Calculated properties

crystal & space group & system & theory & remark & EA [eV] & experiment \\
\hline
PbSeSn$_{4}$Te$_{4}$ (110) & I4mm & 9.6 Å thick film & r2SCAN & - & 3.81 & - \\
alpha-GeSe & Pnma & nanosheet, 1 monolayer & PBE & - & 3.35 & GeSe (Pnma): electron affinity = 4.27 eV (ionisation energy less the band gap) \\
BN & P-6m2 & nanosheet, 4L & rev-vdW-DF2 & doubtful & 1.74 & BN (cubic, F-43m): electron affinity = -0.3 eV \\
Si$_{3}$Sn (100) & Pmn2$_{1}$ & 8.1-Å-thick slab passivated with hydrogen & BLYP & - & 3.21 & - \\
BiSbSe$_{2}$Te & R3m & nanosheet, 2L & PBE+D3(BJ) & - & 4.72 & - \\
chalcopyrite CuGaS$_{2}$ (110) & I-42d & 7.5 Å thick film & WC & - & 3.92 & - \\
As & - & nanosheet & LDA & doubtful: the cell's symmetry or starting geometry may have kept it from a lower structure & 4.12 & - \\
LiO4I & I41/a & sheet, 1 layer & PBE+D3(BJ) & - & 6.00 & - \\
Al$_{2}$InP$_{3}$ (100) & Cmc2$_{1}$ & 12.0 Å thick film & HSE06@PBE & - & 3.67 & - \\
In$_{2}$PSb (11-20) & P3m1 & 4.4 Å thick film & PBE+D3 & - & 3.56 & - \\
zinc-blende GaP & F-43m & (110) surface, 21.1 Å film & HSE06 & - & 4.06 & electron affinity = 3.74 eV ((110) face, photoemission ionisation energy less the band gap) \\
S$_{2}$Sc$_{2}$Se (100) & I-4m2 & 7.6 Å thick film & HSE06+D3(BJ) & - & 4.80 & - \\
Pt$_{2}$SSe$_{3}$ & Pm & nanosheet, 1 monolayer & r2SCAN+rVV10 & doubtful & 4.31 & - \\
CaF$_{2}$HfO$_{2}$ (11-20) & R3m & 3.7 Å thick film & HSE06@PBE & - & 1.37 & - \\
PbSn3O4 & P4mm & sheet, 2 layers & HSE06@PBE & doubtful & 2.45 & - \\
As$_{2}$GaIn$_{4}$Sb$_{3}$ (11-20) & R3m & 9.0 Å thick film & PBE & - & 4.04 & - \\
β-HgS & F-43m & (110) surface, 14.6 Å film & PBE & - & 5.26 & - \\
Bi$_{2}$O$_{2}$Te (101) & I4/mmm & 7.7 Å thick film & r2SCAN & - & 3.18 & - \\
AlGaN$_{2}$ (11-20) & P3m1 & 6.3 Å thick film & HSE06@PBE & - & 3.20 & - \\
Sn2SiGe & Imm2 & (110) surface, 12.4 Å film, hydrogen-capped & optB86b-vdW & - & 4.22 & - \\
alpha-Ga$_{2}$O$_{3}$ (0001) & - & 4.5 Å thick film & PBEsol & - & 3.79 & Ga2O3 (C2/m): electron affinity = 4 eV \\
1T-SnSe2 & P-3m1 & sheet, 2 layers & HSE06@PBE & - & 5.12 & SnSe2 (P-3m1): electron affinity = 5.18 eV (n-type) \\
NaPSn (11-20) & P6$_{3}$mc & 7.9 Å thick film & PBE & - & 2.78 & - \\
MoSe$_{2}$ & - & nanosheet & PBEsol & - & 3.77 & - \\
CuPt-ordered AlAs$_{2}$Ga (11-20) & - & 8.1 Å thick film & WC & - & 4.02 & - \\
Al$_{2}$AsP (11-20) & R3m & 3.9 Å thick film & PBE+D3(BJ) & - & 3.76 & - \\
SrCaSi & Pnma & (010) surface, 7.3 Å film & PBE & - & 1.96 & - \\
fluorite-type F$_{2}$Sr (111) & - & 10.2 Å thick film & r2SCAN & - & 0.88 & - \\
CsGa$_{2}$RbS$_{4}$ (100) & C2 & 7.1 Å thick film & PBE & - & 1.80 & - \\
GeSi$_{3}$ (100) & Fmm2 & 11.7-Å-thick slab passivated with hydrogen & LDA & - & 3.59 & - \\
ZnSiN2 & P3m1 & (11-20) surface, 7.7 Å film & PBE0@PBE & - & 3.41 & - \\
zinc-blende AlAs & F-43m & (110) surface, 4.0 Å film & PBE & - & 3.70 & AlAs (F-43m): electron affinity = 3.5 eV (approximate value) \\